ZrMoC₂ (R3m, No. 160) by DFT-PBEsol => computed band-gap energy 0.00 eV
K₂TiCl₂I₄ (C2/m, No. 12), cell parameters taken from K₂HfCl₂I₄ by DFT-PBEsol => computed band-gap energy 0.72 eV
BiAlO2S (P4mm) by DFT-HSE06 => computed band-gap energy 3.06 eV
TaNiSi4 (R-3m) by r²SCAN+rVV10 => computed band-gap energy 0.00 eV
Ca₂PF (Pmmn, No. 59), +1% biaxial strain parallel to (001) by DFT-r2SCAN => computed band-gap energy 1.51 eV
KCuTe (P63/mmc) by DFT-HSE06 => computed band-gap energy 1.67 eV
2H-silver aluminate by rSCAN => computed band-gap energy 1.89 eV [expt.: AgAlO2 (β, cristobalite type): band gap = 2.83 eV]
WO3 (Pbcm), +1.5% uniaxial strain along [100], other dimensions held by mTASK => computed band-gap energy 2.31 eV [expt.: unstrained WO3 (phase not stated): band gap = 2.8 eV (orthorhombic)]
IrPtSi2 (Pmc21) by DFT (LDA) => computed band-gap energy 0.00 eV
MgRhCu2 (P4/mmm) by PBEsol+SOC => computed band-gap energy 0.00 eV
TiCoAl₅ (P4/mmm, No. 123) by DFT-HSE06 => computed band-gap energy 0.00 eV
In₂AlN₃ (P-3m1, No. 164), 6 GPa by DFT-HSE06 => computed band-gap energy 2.49 eV
Ga₅P₃Sb₂ (R3m, No. 160), +1% biaxial strain parallel to (11-20) by DFT-HSE06 => computed band-gap energy 0.17 eV
Mn₂Rh₂BiSb (P-4m2, No. 115) by HSE03 => computed band-gap energy 0.00 eV
CdGaAsS (R3m) by DFT-r2SCAN => computed band-gap energy 1.00 eV
Pt₆AgSb (Fm-3m, No. 225) by DFT-HSE06 => computed band-gap energy 0.00 eV
In₂AlP₂As (I-4m2, No. 119), +1.6% biaxial strain parallel to (001), zero out-of-plane strain by DFT (LDA) => computed band-gap energy 0.80 eV
GdGeO (C2/m, No. 12) by DFT-PBEsol => computed band-gap energy 0.59 eV
Ta₃NbV₂N₆ (P-6, No. 174) by r²SCAN+SOC => computed band-gap energy 0.00 eV
SrYAgSSe₂ (Cmcm, No. 63), cell parameters taken from BaYAgSSe₂ by DD-RSH-CAM => computed band-gap energy 2.91 eV
SnSi7 (Pmm2) by DFT-HSE06 => computed band-gap energy 0.85 eV
In₂Ga₂Sb₃As (P3m1, No. 156), +1.5% biaxial strain parallel to (0001) by DFT-PBEsol => computed band-gap energy 0.00 eV
chalcopyrite ZnGeP2 (I-42d), +2.25% shear strain between [100] and [001] by PBEsol+D3(BJ) => computed band-gap energy 0.99 eV [expt.: unstrained ZnGeP2 (I-42d): band gap = 2.0 eV (single crystal, absorption edge and electroreflectance)]
Zr₂W₃N₅ (P-6m2, No. 187), cell parameters taken from Ti₂W₃N₅ by optB88-vdW => computed band-gap energy 0.00 eV